| crystal | space group | system | theory | cell volume per atom [Å^3/atom] | experimental value |
|---|---|---|---|---|---|
| wurtzite AlSb | P63mc | +0.75% biaxial strain in the (0001) plane | LDA | 29 | unstrained AlSb (F-43m): volume 28.86 Å³/atom (diffraction) |
| ordered In0.75Ga0.25N | P3m1, no. 156 | - | GFN1-xTB (tight binding) | 16 | - |
| CuFeLa4O8 | Cmmm, no. 65 | - | PBE+U | 14 | - |
| GaInO3 | R3c, no. 161 | (11-20)-plane biaxial strain: -1.5% | GGA-PBE | 11 | unstrained GaInO3 (P63/mmc): volume 11.42 Å³/atom (diffraction) |
| C2TiV | R-3m, no. 166 | - | PET-OMat-S (machine-learned potential) | 10 | - |
| PbZnSeTe | P3m1 | - | PET-OMat-S (machine-learned potential) | 35 | - |
| CdO2Sn | P4mm, no. 99 | - | PBE+D3(BJ) | 17 | - |
| Be3CdS2Te2 | R3m, no. 160 | - | PBEsol+D3(BJ) | 20 | - |
| ordered Sn0.75Ge0.25O2 | Cmmm, no. 65 | - | r²SCAN | 11 | - |
| BrFe2P | R-3m, no. 166 | - | GGA-PBE | 15 | - |
| TaVC2 | P63mc | - | GGA-PBEsol | 12 | - |
| ordered GaP0.6As0.4 | R3m, no. 160 | (0001)-plane biaxial strain: +2.4% | PET-MAD-S 1.6+D3(BJ) (machine-learned potential) | 22 | - |
| CGeSiSn | Pm, no. 6 | (010)-plane biaxial strain: -1.5% | PET-OMat-S (machine-learned potential) | 19 | - |
| HgZn5Te6 | Cm | - | GGA-PBEsol | 29 | - |
| Ba2O6SnTi | Fm-3m, no. 225 | (001)-plane biaxial strain: +1% | GGA-PBE | 14 | - |
| cubic perovskite O3PbZr | - | - | r²SCAN | 14 | O3PbZr (Pbam): volume 14.27 Å³/atom (100 K, diffraction) |
| NiSi2Ti | P4/mmm, no. 123 | uniaxial strain ε = +2.4% along [001] | PET-MAD-S 1.6 (machine-learned potential) | 13 | - |
| CuAu-ordered Ga0.5In0.5P | - | - | GGA-PBEsol | 23 | - |
| AlO3Sc | R3c, no. 161 | (0001)-plane biaxial strain: -0.8% | rigid-ion Morse (force field) | 10 | unstrained AlO3Sc (Pnma): volume 9.30 Å³/atom (283 K, diffraction) |
| CuMg5O6 | Cmmm, no. 65 | at 5 GPa | GGA-PBEsol | 9 | - |
| WReSTe3 | P3m1 | - | rev-vdW-DF2 | 23 | - |
| In4AsSb3 | P3m1 | - | PBE+D3(BJ) | 34 | - |
| ordered Sc0.5Al0.5N | P3m1, no. 156 | at 5 GPa | r²SCAN | 12 | - |
| CuNiSn2 | P-3m1 | - | vdW-DF | 20 | - |
| ordered Cd0.5Hg0.5S | P4/mmm, no. 123 | - | GGA-PBEsol | 20 | - |
| GeO6Si2 | C222, no. 21 | (001)-plane biaxial strain: -2% | rigid-ion Morse (force field) | 15 | - |
| layered perovskite Li2O7SrTa2 | I4/mmm, no. 139 | - | GGA-PBE | 12 | volume 11.83 Å³/atom (diffraction) |
| Ba2O6SeTe | Pm, no. 6 | - | SevenNet-l3i5 (machine-learned potential) | 19 | - |
| B2 CoAl | Pm-3m | - | GGA-PBE | 12 | - |
| C2TaZr | R-3m, no. 166 | - | revPBE | 12 | - |
| ordered MgSn0.5Si0.5N2 | Pc, no. 7 | - | GGA-PBE | 12 | - |
| ordered In0.25Sc0.5Ga0.25N | I-4m2, no. 119 | - | MACE-MPA-0 (machine-learned potential) | 11 | - |